Computed values

We ran DFT (PBEsol) on manganese substituting for molybdenum in WC-type molybdenum monocarbide (with 12.5% manganese) and found that its length of lattice vector a is 2.869 Å, its c-axis length is 2.779 Å, its average of the 6 shortest interatomic distances from the doping site is 2.119 Å and its change in average atomic volume is -2.689 %. When tin substituting for silicon in LaCuSi in P6₃/mmc (substitution level 1/8) is calculated with DFT (PBEsol), the length of lattice vector a is 4.239 Å, the c-axis length is 8.161 Å, the average of the 3 shortest interatomic distances from the doping site is 2.582 Å and the change in average atomic volume is 2.124 %. When nitrogen substituting for oxygen in tetragonal tin monoxide (substitution level 1/16) is calculated with PBE+D3(BJ), the length of lattice vector a is 3.820 Å, the c-axis length is 4.735 Å, the average of the 4 shortest interatomic distances from the doping site is 2.176 Å and the change in average atomic volume is -1.036 %. We ran DFT (PBE) on a (101) thin film of cupric oxide (≈8-Å-thick layer) and found that its length of lattice vector a is 2.949 Å, its lattice parameter b is 5.935 Å, its average nearest-neighbour interatomic distance is 1.877 Å and its thickness between the outermost atoms is 6.165 Å. When Al₂GaP₂As in P3m1 is calculated with DFT (PBEsol), the length of lattice vector a is 3.912 Å, the c-axis length is 9.578 Å, the mass density is 3.408 g/cm3, the average nearest-neighbour interatomic distance is 2.378 Å and the minimum interatomic distance is 2.358 Å. We ran DFT (PBE) on titanium substituting for vanadium in VAl₃O₆ in R3 (substitution level 1/4) and found that its length of lattice vector a is 4.898 Å, its c-axis length is 13.34 Å, its average of the 6 shortest interatomic distances from the doping site is 2.004 Å and its change in average atomic volume is 0.372 %. When Li₃Ag₃Sn₂ in Pmm2 is calculated with DFT (PBE), the length of lattice vector a is 4.771 Å, the lattice parameter b is 6.133 Å and the c-axis length is 5.026 Å. When barium substituting for europium in EuCd₂As₂ in P3̄m1 (substitution level 1/6) is calculated with DFT (PBEsol), the length of lattice vector a is 4.434 Å, the c-axis length is 7.173 Å, the average of the 6 shortest interatomic distances from the doping site is 3.179 Å and the change in average atomic volume is 2.001 %. When Hg substituting for Cd in CdAl2Se4 in I41/amd (1 in 4) is calculated with DFT (PBEsol), the length of lattice vector a is 7.662 Å, the c-axis length is 10.81 Å, the average of the 4 shortest interatomic distances from the doping site is 2.613 Å and the change in average atomic volume is 0.204 %. When manganese substituting for ruthenium in Ru₂CoNiAl₄ in R3̄m (substitution level 1/8) is calculated with DFT (PBEsol), the length of lattice vector a is 4.107 Å, the c-axis length is 20.10 Å, the average of the 8 shortest interatomic distances from the doping site is 2.473 Å and the change in average atomic volume is -0.730 %. Experimentally, ZnIn2S4 (Fd-3m) has a = 10.59 Å (spinel, prepared at 40 kbar and 670 K, quenched) and a density of 4.74 g/cm³ (spinel, prepared at 40 kbar and 670 K, quenched). When cubic ZnIn2S4 in Fd-3m is calculated with DFT (PBE), the length of lattice vector a is 10.74 Å, the mass density is 4.535 g/cm3, the average nearest-neighbour interatomic distance is 2.473 Å and the average distance from Zn to its 4 nearest neighbors is 2.407 Å. When chlorine substituting for sulfur (site 2 of 6) in NbMoS₃Se in P3m1 (with 16.7% chlorine) is calculated with r2SCAN+D3(BJ), the length of lattice vector a is 3.282 Å, the c-axis length is 24.89 Å, the average of the 3 shortest interatomic distances from the doping site is 2.566 Å and the change in average atomic volume is 0.672 %. When ZnSnPAs in Cc is calculated with DFT (PBE), the length of lattice vector a is 8.225 Å, the lattice parameter b is 8.227 Å, the c-axis length is 7.130 Å, the mass density is 4.885 g/cm3, the average nearest-neighbour interatomic distance is 2.460 Å and the β (conventional cell) is 125.2 degrees. We ran DFT (PBEsol) on zinc substituting for scandium (site 5 of 5) in InSc₅N₅Sb in P3m1 (substitution level 1/15) and found that its length of lattice vector a is 3.504 Å, its c-axis length is 18.27 Å, its average of the 4 shortest interatomic distances from the doping site is 2.068 Å and its change in average atomic volume is -0.343 %. We ran DFT (PBE) on HfZrMo₄ in F4̄3m and found that its length of lattice vector a is 7.593 Å. When TiSi (orthorhombic, Pnma) is measured, the density is 4.32 g/cm³ (theoretical density). We ran r2SCAN meta-GGA on titanium monosilicide in Cmmm and found that its length of lattice vector a is 3.636 Å, its lattice parameter b is 4.179 Å, its c-axis length is 3.799 Å, its mass density is 4.370 g/cm3, its average nearest-neighbour interatomic distance is 2.629 Å and its minimum interatomic distance is 2.629 Å. When PdPtTe₂ in R3m is calculated with DFT (PBE), the length of lattice vector a is 4.027 Å, the c-axis length is 20.26 Å, the mass density is 9.746 g/cm3, the average nearest-neighbour interatomic distance is 2.628 Å and the minimum interatomic distance is 2.624 Å. Measurements on HgSe (F-43m) find a = 6.086 Å and a density of 8.25 g/cm³ (sphalerite). When zinc-blende mercury selenide is calculated with DFT (PBEsol), the length of lattice vector a is 6.146 Å, the mass density is 7.999 g/cm3, the average nearest-neighbour interatomic distance is 2.661 Å and the average distance from Se to its 4 nearest neighbors is 2.661 Å. Measurements on HfSe2 (P-3m1) find a = 3.745, c = 6.16 Å (hexagonal) and a density of 7.46 g/cm³. When 1T-hafnium diselenide is calculated with PBE+D3(BJ), the length of lattice vector a is 3.718 Å, the c-axis length is 6.087 Å, the mass density is 7.667 g/cm3, the average nearest-neighbour interatomic distance is 2.670 Å and the average distance from Hf to its 6 nearest neighbors is 2.670 Å. When Ge₃Si₃N₈ in Pm is calculated with DFT (PBE), the length of lattice vector a is 7.905 Å, the lattice parameter b is 3.026 Å and the c-axis length is 7.909 Å. We ran DFT (PBEsol) on zinc substituting for silicon (next to 2 Co, 3 Ni, 1 Pt and 2 Si) in CoPtNi₂Si₄ in P2₁/m (with 6.25% zinc) and found that its length of lattice vector a is 7.851 Å, its lattice parameter b is 3.276 Å, its c-axis length is 7.874 Å, its average of the 8 shortest interatomic distances from the doping site is 2.561 Å and its change in average atomic volume is 0.264 %. We ran DFT (PBEsol) on Chevrel-phase Mo6InSe8 in R-3 and found that its length of lattice vector a is 9.420 Å and its c-axis length is 11.91 Å. We ran DFT (PBEsol) on N substituting for O (6-fold site) in Sr2ZrTiO6 in I4/m (1 in 24) and found that its length of lattice vector a is 5.614 Å, its c-axis length is 8.114 Å, its average of the 2 shortest interatomic distances from the doping site is 2.039 Å and its change in average atomic volume is 0.528 %. When chlorine substituting for oxygen (site 1 of 6) in MgZn₅O₆ in P3m1 (substitution level 1/24) is calculated with DFT (PBE), the length of lattice vector a is 3.307 Å, the c-axis length is 16.16 Å, the average of the 4 shortest interatomic distances from the doping site is 2.379 Å and the change in average atomic volume is 3.201 %.